formula; symmetry; theory; remark; result; measured
tetragonal ordered Mg₀.₅Zn₀.₅Te; P4̄m2; r²SCAN+rVV10; -; "slope of ω(P) for the highest-energy phonon 8.5 cm-1/GPa; Grüneisen parameter of the highest-frequency mode 1.36; minimum mode Grüneisen parameter γ_min (ω ≥ 50 cm-1) -2.1; volumetric elastic modulus 45 GPa"; -
MgZnSe2; Cm; r²SCAN+rVV10; -; "slope of ω(P) for the highest-energy phonon 7.2 cm-1/GPa; Grüneisen parameter of the highest-frequency mode 1.37; minimum mode Grüneisen parameter γ_min (ω ≥ 50 cm-1) -1.9; volumetric elastic modulus 59 GPa"; -
icosahedral boron arsenide (B₆As); -; r2SCAN; -; "slope of ω(P) for the highest-energy phonon 6.4 cm-1/GPa; Grüneisen parameter of the highest-frequency mode 1.19; minimum mode Grüneisen parameter γ_min (ω ≥ 50 cm-1) -0.01; volumetric elastic modulus 190 GPa"; bulk modulus 150 GPa (powder, 300 K, synchrotron X-ray diffraction in a diamond anvil cell)
orthorhombic CdSiAsP; I2₁2₁2₁; r2SCAN; -; "slope of ω(P) for the highest-energy phonon 9.3 cm-1/GPa; Grüneisen parameter of the highest-frequency mode 1.52; minimum mode Grüneisen parameter γ_min (ω ≥ 50 cm-1) -1.6; volumetric elastic modulus 75 GPa"; -
2H-MoS2; P63/mmc; r²SCAN+rVV10; -; "slope of ω(P) for the highest-energy phonon 3.8 cm-1/GPa; Grüneisen parameter of the highest-frequency mode 0.28; minimum mode Grüneisen parameter γ_min (ω ≥ 50 cm-1) 0.13; volumetric elastic modulus 35 GPa"; bulk modulus 53.4 GPa
hexagonal Mn₅Ge₃; P6₃/mcm; r2SCAN; -; "slope of ω(P) for the highest-energy phonon 4.9 cm-1/GPa; Grüneisen parameter of the highest-frequency mode 1.48; volumetric elastic modulus 104 GPa"; -
hexagonal Mo₂N; P6₃/mmc; r2SCAN; In frozen waves, with the same functional and other k-points, the mode nearest to the one at 31i cm⁻¹ lies at 11, so that frequency is doubtful; "slope of ω(P) for the highest-energy phonon 3.4 cm-1/GPa; Grüneisen parameter of the highest-frequency mode 1.95; minimum mode Grüneisen parameter γ_min (ω ≥ 50 cm-1) 1.22; volumetric elastic modulus 322 GPa"; Mo2N (phase not stated): bulk modulus 301 GPa
wurtz-stannite FeCu₂SiS₄; -; r2SCAN; -; "slope of ω(P) for the highest-energy phonon 6.1 cm-1/GPa; Grüneisen parameter of the highest-frequency mode 1.02; minimum mode Grüneisen parameter γ_min (ω ≥ 50 cm-1) -1.3; volumetric elastic modulus 85 GPa"; -
monoclinic Zr₂HfMg₃N₆; C2/m; r2SCAN; -; "slope of ω(P) for the highest-energy phonon 3.2 cm-1/GPa; Grüneisen parameter of the highest-frequency mode 0.93; minimum mode Grüneisen parameter γ_min (ω ≥ 50 cm-1) 0.82; volumetric elastic modulus 191 GPa"; -
monoclinic TiFe₂O₅; C2/c; r²SCAN+U; -; "slope of ω(P) for the highest-energy phonon 4.9 cm-1/GPa; Grüneisen parameter of the highest-frequency mode 1.33; minimum mode Grüneisen parameter γ_min (ω ≥ 50 cm-1) 0.22; volumetric elastic modulus 204 GPa"; -
rhombohedral ZnNdPO; R3̄m; r2SCAN; -; "slope of ω(P) for the highest-energy phonon 3.0 cm-1/GPa; Grüneisen parameter of the highest-frequency mode 0.71; minimum mode Grüneisen parameter γ_min (ω ≥ 50 cm-1) 0.3; volumetric elastic modulus 104 GPa"; -
SrLaAgS3; Pnma; r²SCAN+rVV10; -; "slope of ω(P) for the highest-energy phonon 4.9 cm-1/GPa; Grüneisen parameter of the highest-frequency mode 0.86; minimum mode Grüneisen parameter γ_min (ω ≥ 50 cm-1) 0.6; volumetric elastic modulus 51 GPa"; -
tetragonal BiIn₂Sb; I4̄2d; r²SCAN+rVV10; -; "slope of ω(P) for the highest-energy phonon 6.5 cm-1/GPa; Grüneisen parameter of the highest-frequency mode 1.57; minimum mode Grüneisen parameter γ_min (ω ≥ 50 cm-1) 1.2; volumetric elastic modulus 42 GPa"; -
MgZn4Se5; P3m1; r2SCAN; -; "slope of ω(P) for the highest-energy phonon 7.2 cm-1/GPa; Grüneisen parameter of the highest-frequency mode 1.30; minimum mode Grüneisen parameter γ_min (ω ≥ 50 cm-1) -1.6; volumetric elastic modulus 61 GPa"; -
thiospinel Cr₂ZnS₄; -; r2SCAN; -; "slope of ω(P) for the highest-energy phonon 5.7 cm-1/GPa; Grüneisen parameter of the highest-frequency mode 1.41; minimum mode Grüneisen parameter γ_min (ω ≥ 50 cm-1) -0.2; volumetric elastic modulus 96 GPa"; bulk modulus 96 GPa (300 K, synchrotron powder XRD in a diamond anvil cell with helium)
calcite-type InBO₃; R3̄c; r2SCAN; -; "slope of ω(P) for the highest-energy phonon 5.2 cm-1/GPa; Grüneisen parameter of the highest-frequency mode 0.70; minimum mode Grüneisen parameter γ_min (ω ≥ 50 cm-1) -0.92; volumetric elastic modulus 167 GPa"; bulk modulus 158 GPa (synchrotron powder XRD in a diamond anvil cell at room temperature)